MnNbO4 (space group P-1, #2), pH: 0
functional: derived from a Pourbaix diagram (r2SCAN, with tabulated energies of ions and oxides)
max. ΔG_pbx per Mn atom (pH 0, 1.23 to 1.8 V): 1.42 eV